DFT results

DFT (r2SCAN) run on monoclinic NbO6RhSr2 in P21/c finished: V/N = 12.5 Å^3/atom
hybrid DFT (HSE06) run on tetragonal InKSe2 in I4/mcm finished: calculated lowest direct bandgap = 2.73 eV; vs experimental value: InKSe2 (C2/c): band gap 2.71 eV (film, UV/visible spectroscopy)
r2SCAN+rVV10 run on trigonal Br2Eu3GeS4 in P31m finished: ΔHf = -1.71 eV/atom
r2SCAN+rVV10 run on ClOF3 in I-4 finished: ρ = 2.47 g/cm^3, decomposition energy ΔEd (compound minus competing phases) = 19 meV/atom, atomization energy per atom = 1.95 eV/atom
the RPA on the volume (on PBEsol's orbitals) run on Na2BeO2 in Ibam finished: V_RPA = 10.19 Å^3/atom; vs experimental value: Na2BeO2 (P21): volume 11.89 Å³/atom (diffraction)
DFT (r2SCAN) run on tetragonal CuDy2O4 in I4/mmm (remark: 4f moments left out) finished: largest atomic magnetic moment = 0.48 μB, magnetization = 0.00 T, magnetic energy difference ΔE = E_other − EFM (lowest-energy other order) = -49 meV per magnetic atom
DFT (r2SCAN) run on monoclinic STl in C2 finished: ΔHf = -0.30 eV/atom; vs experimental value: STl (I4/mcm): formation enthalpy -52.72 kJ/mol (298 K)
DFT (r2SCAN) run on cubic Cr2O4Rh in Fd-3m finished: largest atomic magnetic moment = 2.38 μB, magnetization = 0.45 T, magnetic energy difference ΔE = E_other − EFM (lowest-energy other order) = -156 meV per magnetic atom
r2SCAN+U run on tetragonal Ba2BiCoO6 in I4/mmm finished: calculated lowest direct bandgap = 0.78 eV
DFT-PBE run on hexagonal B2Co3Ti in P6/mmm finished: largest atomic magnetic moment = 0.24 μB, magnetization = 0.00 T, unsigned degree of spin polarisation at EF = 0.0 %, magnetic energy difference ΔE = E_other − EFM (lowest-energy other order) = -0.5 meV per magnetic atom
DFT (r2SCAN) run on elpasolite F6FeKRb2 finished: V/N = 17.4 Å^3/atom; vs experimental value: volume 17.44 Å³/atom (293 K, diffraction)
DFT-PBE run on tetragonal Lu2Os5Si2Ta in P4/mbm finished: magnetic moment per atom = 0.00 μB/atom
r2SCAN+U run on Na2NiVCl6 in R3 finished: energy of antiparallel relative to parallel spins with identical cell and atomic positions = -17.9 meV per magnetic atom, change in the magnetic energy difference (antiparallel minus parallel) per 1% volume increase = 1.26 meV per magnetic atom, volume change on going from antiparallel to parallel spin order = 0.44 %, FM/AFM ratio of local magnetic moment magnitudes = 1.02, magnitude of the shift in the ferromagnetic stabilization energy relative to antiparallel order for a 1% larger cell volume = 1.26 meV per magnetic atom, unsigned relative volume change to equalize the energies of the two spin orders = 13.3 %
DFT-PBE run on tetragonal F5KSi in P42/mmc finished: magnetic moment per atom = 0.00 μB/atom
DFT (r2SCAN) run on orthorhombic GdLiO2 in Pnma finished: calculated bandgap energy = 3.20 eV
DFT (r2SCAN) run on tetragonal Co3Fe2Ge2Ru in P-4m2 finished: calculated bandgap energy = 0.00 eV
r2SCAN+rVV10 run on orthorhombic P2S6Tl2 in Immm finished: K0 = 21 GPa
DFT (r2SCAN) run on monoclinic O2Ti in C2/m finished: ΔHf = -3.30 eV/atom; vs experimental value: O2Ti (phase not stated): formation enthalpy -939.7 kJ/mol (298.15 K)
DFT (r2SCAN) run on FeBe3 in P3m1 finished: V/N = 8.5 Å^3/atom
r2SCAN+U run on tetragonal CoF6K2Pt in P4/m finished: ΔHf = -2.23 eV/atom
DFT (r2SCAN) run on trigonal Nd2S2Te in P-3m1 finished: ΔHf = -2.19 eV/atom
r2SCAN+rVV10 run on trigonal Be3K2O3S in P321 finished: ΔHf = -2.24 eV/atom
vdW-DF-cx run on monoclinic HgPdSe2 in C2/m finished: ρ = 8.53 g/cm^3
r2SCAN+U run on orthorhombic Cr2CsF6 in P212121 finished: ρ = 3.58 g/cm^3